DFT results

* WO2 (space group Pa-3): r2SCAN meta-GGA average DOS within approximately ±0.4 eV of the Fermi level 1.002 states/eV per atom
* brookite TiO2, (010)-plane biaxial strain: +1.6%: DFT (PBE) total energy per atom referenced to zero strain 4.332 meV atom⁻¹, mean in-plane normal stress in the tension-positive convention 4.087 GPa
* ZrSi3C2Ge2 (space group P3m1): SevenNet-0 (machine-learned potential) volume 15.4 Å^3/atom
* Ge11Sn3 (space group Cm): r2SCAN meta-GGA calculated band gap 0.00 eV
* Re4S2SeTe5 (space group Pm): rev-vdW-DF2 volume 22.5 Å^3/atom
* LaCuOSe (space group P4/nmm): DFT (PBE) unit-cell edge length a 4.074 Å, c-axis length 8.854 Å, ρ_calc 6.720 g cm⁻³, mean NN distance 2.455 Å, distance from selenium to the closest atom in its first coordination shell 2.527 Å, distance from selenium to the furthest atom in its first coordination sphere 2.527 Å [experimental value: a = 4.067, c = 8.797 Å (powder, X-ray diffraction)]
* B1 CrN: DFT-LDA (remark: not the ground state) volume 8.0 Å^3/atom [experimental value: volume 8.92 Å³/atom (diffraction)]
* BaSrZr2O6 (space group P4/mmm), (001)-plane biaxial strain: -0.75%: PET-OMAD-S+D3(BJ) (machine-learned potential) volume 13.9 Å^3/atom
* ordered Ge0.625Si0.375 (space group P3m1), (0001)-plane biaxial strain: +2%: PET-OMat-S (machine-learned potential) total energy per atom referenced to zero strain 9.189 meV atom⁻¹, mean in-plane normal stress in the tension-positive convention 3.135 GPa
* SnSi3O8 (space group R3m): DFT (PBEsol) (remark: doubtful: it includes the strain energy of another functional's geometry) ΔH_f -2.32 eV/atom
* LiF2, ultrathin sheet, in the AgF2 lattice: BLYP average DOS within approximately ±0.4 eV of the Fermi level 0.210 states/eV per atom
* AgInSe2 (space group P4/nmm): DFT (PBEsol) unit-cell edge length a 3.913 Å, c-axis length 11.45 Å, ρ_calc 7.212 g cm⁻³, mean NN distance 2.730 Å, distance from indium to the closest atom in its first coordination shell 2.685 Å, distance from indium to the furthest atom in its first coordination sphere 2.923 Å [experimental value: AgInSe2 (chalcopyrite, I-42d): density 5.81 g/cm³ (X-ray)]
* ordered In0.75Ga0.25P (space group P-43m), (001)-plane biaxial strain: -2%: DFT (PBEsol) volume 23.5 Å^3/atom
* NaCuInGaO4 (space group P3m1): SevenNet-0 (machine-learned potential) (remark: without LO-TO splitting) highest optical phonon frequency at Γ 693 1/cm
* SiP, sheet, on the lattice of GeP: DFT (PBEsol) mean NN distance 2.288 Å, vertical distance between the top and bottom atoms 4.566 Å, mean bond length between the Si site and its 4 nearest neighbours 2.313 Å
* PtNi3Al4 (space group R3): DFT (PBEsol) (remark: doubtful) average DOS within approximately ±0.2 eV of the Fermi level 0.257 states/eV per atom